First-principles data

Q: What does rVV10 give for a two-dimensional crystal of rhombohedral Pt3PdSe8 (space group R-3m) (1L)?
A: The cleavage energy is 0.4 J m⁻².

Q: What does DFT (PBEsol) give for monoclinic calcium metavanadate (space group C2/m)?
A: The lattice constant a is 10.32 Å, the unit-cell edge length b is 3.621 Å, the unit cell dimension c is 7.171 Å and the angle between the a and c axes of the conventional cell is 102.5 °.
In experiments on CaV2O6 (C2/m), a = 10.063, b = 3.674, c = 7.04 Å (powder, synchrotron X-ray diffraction, on the paper's own axes).